Simulation summary

In4GaAlN6 [#156] by GFN1-xTB (tight binding) → lowest optical phonon at the zone centre (negative if imaginary) 37.16 cm⁻¹
Ti2VCN2 [#5], C2 order by PBEsol → density of states within about 0.4 eV of the Fermi level 0.370 states/eV per atom, energy relative to the Immm order -15.85 meV/atom
InGaSb2 [#156], -1% uniaxial strain along [11-20] by PET-OMat-S (machine-learned potential) → volume 33.2 Å³/atom
GaVCSi [#156] by PET-OMat-S (machine-learned potential) → bulk modulus 105 GPa
In2PAs [#25] by PBEsol → density 5.203 g/cm³, mean distance to the nearest neighbour 2.576 Å
Zn4Se3Te [#8] by HSE06@PBE → calculated smallest direct gap 1.661 eV
RbNaSe [#216] by SevenNet-l3i5 (machine-learned potential) (remark: without LO-TO splitting) → highest zone-center phonon 108 cm-1
InS, two-dimensional crystal, +0.8% uniaxial strain in its plane, at right angles to a shortest lattice vector by r2SCAN → ionization potential 6.59 eV
MoO3 [#63], at 2 GPa by rev-vdW-DF2 → lattice constant a 3.758 Å, lattice constant b 13.74 Å, lattice constant c 3.747 Å, density 4.943 g/cm³, mean distance to the nearest neighbour 1.800 Å, shortest distance from O to its first shell of neighbours 1.679 Å [lab value: MoO3 (orthorhombic, Pnma) at ambient pressure: density = 4.6 g/cm³]
Cs2SnBrI5 [#107], +1.2% biaxial strain in the (001) plane by PBEsol → lattice constant a 8.222 Å, lattice constant c 11.29 Å, density 4.782 g/cm³, mean distance to the nearest neighbour 3.078 Å, shortest distance from Br to its first shell of neighbours 2.635 Å, longest distance from Br to its first shell of neighbours 2.635 Å
CrB-type SrSi, +2.4% biaxial strain in the (100) plane, other dimensions held by PET-OMAD-S (machine-learned potential) → energy relative to the unstrained cell 9.356 meV/atom, mean in-plane stress, positive in tension 2.149 GPa
Al, at 6 GPa by r2SCAN → lattice constant a 3.915 Å, density 2.987 g/cm³, mean distance to the nearest neighbour 2.768 Å, shortest distance from Al to its first shell of neighbours 2.768 Å, longest distance from Al to its first shell of neighbours 2.768 Å, change in volume -5.482 % [lab value: Al (cubic, Fm-3m) at ambient pressure: a = 4.049 Å (300 K); Al (fcc, Fm-3m) at ambient pressure: density = 2.7 g/cm³]
wurtzite HgTe [P63mc], +1.5% biaxial strain in the (11-20) plane by Stillinger-Weber (force field) → volume 34.2 Å³/atom [lab value: unstrained HgTe (F-43m): volume = 33.70 Å³/atom (diffraction)]
YInN2 [R-3m] by PBE → static dielectric constant 40.7
Au2CuGe3 [#164] by PBEsol → density of states within about 0.4 eV of the Fermi level 0.366 states/eV per atom
BaSnS3 [P63/mmc] by MACE-MPA-0 (machine-learned potential) (remark: doubtful: the cell is unstable against strain in DFT) → elastic constant C11 75.85 GPa, elastic constant C12 36.80 GPa, elastic constant C13 13.45 GPa, elastic constant C33 103.3 GPa, elastic constant C44 -31.45 GPa
GaIn3As2Sb2 [#156] by PBE → formation energy -0.14 eV/atom
orthorhombic SiS2 by r²SCAN+D4 → electron effective mass 0.90 m_e
GeSb2SeTe3, two-dimensional crystal, -2.4% biaxial strain in its plane by r2SCAN (remark: doubtful) → ionization potential 4.81 eV
Al3B5Sb8 [#6] by HSE06 → calculated band gap 0.00 eV
BaSrNiSbO6 [#216] by MACE-MPA-0 (machine-learned potential) → shear modulus (Hill average) 62.29 GPa, Young's modulus (Hill average) 157.9 GPa, elastic constant C11 178.4 GPa, elastic constant C12 80.77 GPa, elastic constant C44 73.31 GPa
Cu2AuSn [Fm-3m], on the lattice of Cu2NiSn by r2SCAN → density of states within about 0.2 eV of the Fermi level 0.193 states/eV per atom, mean Fermi velocity 13.46 10⁵ m/s
W2Se3Te [#31] by PBE+D3(BJ) → volume 21.1 Å³/atom
InGa2AlP4 [#115], +1.5% uniaxial strain along [001] by GLLB-SC → calculated band gap 2.32 eV
NaAuO [#67], on the lattice of InAuO by HSE06 → calculated band gap 2.60 eV
wurtzite BP by r2SCAN → calculated band gap 1.20 eV [lab value: BP (F-43m): band gap = 2.2 eV (powder, optical spectroscopy)]
La2Mn3Ir3Ge4 [#10], -0.75% biaxial strain in the (001) plane by r2SCAN → density of states within about 0.4 eV of the Fermi level 0.518 states/eV per atom, spin polarisation near the Fermi level -19.17 %, largest spin moment on one atom 3.064 μB
Sn2GeSiO8 [#35] by SevenNet-l3i5 (machine-learned potential) → volume 10.7 Å³/atom
chalcopyrite LiInTe2 by HSEsol → calculated smallest direct gap 2.017 eV [lab value: band gap = 1.5 eV (tetragonal, direct)]
orthorhombic TiNiSi, -1.5% biaxial strain in the (100) plane by PBE → longest distance from Ni to its first shell of neighbours 2.908 Å, strain normal to the (100) plane 1.175 %
LaRh2As2 [#129], +0.75% biaxial strain in the (001) plane by PET-OMAD-S (machine-learned potential) → energy relative to the unstrained cell 1.225 meV/atom, mean in-plane stress, positive in tension 1.023 GPa
PtNi3Si4 [#6], +3% uniaxial strain along [010] by r2SCAN → density of states within about 0.2 eV of the Fermi level 0.263 states/eV per atom